{"compound": "tetragonal Cs4F2ICl", "space_group": "P4/mnc, No. 128", "method": "SevenNet-l3i5 (machine-learned potential)", "enthalpy of formation [eV atom⁻¹]": -2.2}
{"compound": "trigonal ordered Hg0.5Zn0.5S", "space_group": "P3m1, No. 156", "system": "(11-20) in-plane biaxial strain of -1%", "method": "PET-OMat-S (machine-learned potential)", "elastic strain energy [meV per atom]": 1.410, "mean in-plane stress (negative in compression) [GPa]": -0.960}
{"compound": "rock-salt SrTe", "space_group": "Fm-3m, No. 225", "system": "ε_[001] = -2.4%, uniaxial", "method": "HSE06", "calculated band gap [eV]": 2.6, "measured": "unstrained SrTe (Fm-3m): smallest direct gap 3.6 eV (optical spectroscopy)"}
{"compound": "rhombohedral ordered ZnS0.5Se0.5", "space_group": "R3m, No. 160", "method": "CHGNet 0.3.0+D3(BJ) (machine-learned potential)", "C44 [GPa]": 12.55, "ν (Hill average)": 0.418, "vL (polycrystal) [km s⁻¹]": 4.684, "transverse sound velocity vt of the polycrystalline aggregate [km s⁻¹]": 1.760, "Debye temperature derived from elastic moduli [K]": 215.3}
{"compound": "TiWPtAl", "space_group": "P4mm", "method": "TPSS", "average DOS within approximately ±0.2 eV of the Fermi level [states/eV per atom]": 0.776, "Fermi-surface average of vF [10⁵ m/s]": 3.461}
{"compound": "Pb3ZrTi2O9", "space_group": "Cmm2", "method": "PBE+U", "remark": "doubtful", "CBM effective mass [m_0]": 0.95}
{"compound": "cubic SrSnO3", "space_group": "Pm-3m", "method": "LDA", "bulk elastic modulus [GPa]": 166}
{"compound": "protoenstatite (MgSiO3)", "system": "(010) in-plane biaxial strain of -1.5%", "method": "rigid-ion Morse (force field)", "volume [A^3/atom]": 11, "measured": "unstrained MgSiO3 (Pbcn): volume 10.75 Å³/atom (diffraction)"}
{"compound": "MgZn4S5", "space_group": "R3m", "system": "+1.5% biaxial strain in the (0001) plane", "method": "PBE", "hole conductivity effective mass (directional harmonic mean) [m_0]": 0.466, "elastic strain energy [meV per atom]": 3.778, "mean in-plane stress (negative in compression) [GPa]": 1.905}
{"compound": "orthorhombic Zn2CdS2Te", "space_group": "Imm2, No. 44", "method": "PBE", "remark": "doubtful", "mean clamped-ion dielectric constant": 7.554, "directionally averaged long-wavelength refractive index": 2.748}
{"compound": "MnCo3", "space_group": "Pm-3m", "method": "LDA", "magnetization M [μB/atom]": 0.0, "measured": "Co0.75Mn0.25 (alloy, Fm-3m): saturation moment per atom 0.5 μB (magnetisation)"}
{"compound": "Ge3Si7", "space_group": "Imm2", "method": "GFN1-xTB (tight binding)", "volume [A^3/atom]": 23}